compound, space group, case, theory, remark, result, expt.
orthorhombic YGe₃, Cmcm, ε_biax = +2.4% in the (010) plane, AM05, -, D(E) averaged from about 0.2 eV below to about 0.2 eV above EF 0.348 states/eV per atom, -
orthorhombic Zn₃CdSeTe₃, Pmm2, in the unit cell of MgZn₃SeTe₃, r2SCAN, -, computed band gap Eg 1.5 eV, -
monoclinic CdNbCl₄, C2/m, -, vdW-DF3-opt1, -, D(E) averaged from about 0.2 eV below to about 0.2 eV above EF 0.256 states/eV per atom, -
orthorhombic CuV₃, Cmmm, 10 GPa, LDA, -, lowest q = 0 optical phonon frequency ν_opt (minus sign if imaginary) 107.4 1/cm, -
triclinic HgAg₂Br₂I₂, P1, -, mTASK, -, conduction-band effective mass 0.54 mₑ, -
tetragonal CuLaBaO₄, I4mm, ε_biax = +2% in the (001) plane, MACE-MPA-0 (machine-learned potential), -, mean atomic volume 15 Å³/atom, -
rhombohedral CdPb₄Se₂Te₃, R3m, -, MACE-MPA-0 (machine-learned potential), -, isotropic shear modulus μ (Hill approximation) 13.75 GPa; E_VRH 37.08 GPa; single-crystal elastic constant C11 56.10 GPa; single-crystal elastic constant C12 36.03 GPa; single-crystal elastic constant C13 30.99 GPa; single-crystal elastic constant C33 59.06 GPa, -
orthorhombic NiW₂, Cmmm, -, r2SCAN, -, mean atomic volume 14 Å³/atom, -
CoTlSi, P21/m, -, mBEEF, -, ΔHf 0.1 eV atom⁻¹, -
tetragonal Ru₂TiMg, P4/mmm, -, PBEsol, -, ΔHf -0.3 eV atom⁻¹, -
hexagonal AuYSi, P6₃mc, -, MACE-MPA-0 (machine-learned potential), -, ΔHf -0.8 eV atom⁻¹, -
monoclinic Rb₂K₂CsF₅, C2/m, "under uniaxial strain of -3% in the [001] direction, other dimensions fixed", HSE06, -, computed band gap Eg 7.8 eV, -
WHf3Te8, P-6m2, -, r2SCAN+rVV10, -, mean atomic volume 30 Å³/atom, -
zincblende LiI, -, -, HSE06, -, mean atomic volume 33 Å³/atom, LiI (Fm-3m): volume 27.00 Å³/atom (diffraction)
rhombohedral GaMn₃Hf₂, R-3m, ε_biax = +0.5% in the (0001) plane, HSE06, -, computed band gap Eg 0.0 eV, -
tetragonal ZrSc₄Mg, P4/mmm, -, HISS, -, mean atomic volume 25 Å³/atom, -
monoclinic ZnSeF, C2, ε_biax = +0.8% in the (001) plane, MACE-MPA-0+D3(BJ) (machine-learned potential), without LO-TO splitting, highest Γ-point phonon frequency 430 1/cm, -
AgF, P63/mmc, -, WC, -, lowest q = 0 optical phonon frequency ν_opt (minus sign if imaginary) 69.88 1/cm, -
hexagonal Fr₃TeSe, P-6, -, PBEsol, -, computed band gap Eg 0.9 eV, -
tetragonal Ba₂SH₂, I4/mmm, -, HSE06, -, ΔHf -1.2 eV atom⁻¹, -
15R-ZnS, -, -, HSE12s, -, computed band gap Eg 3.6 eV, "ZnS (phase not stated): band gap 3.68 eV (bulk, approximate value)"
CaInP, P3m1, -, BLYP+D3, doubtful, conduction-band effective mass 0.34 mₑ, -
triclinic GaAl₃Ba₂O₈, P1, -, PBEsol, -, "orientationally averaged electronic relative permittivity εr,∞ 3.177; orientationally averaged refractive index in the long-wavelength limit 1.782", -
rhombohedral ordered AlP₀.₂₅As₀.₇₅, R3m, ε_biax = +2% in the (0001) plane, DD-r2SCANH, -, computed band gap Eg 2.2 eV, -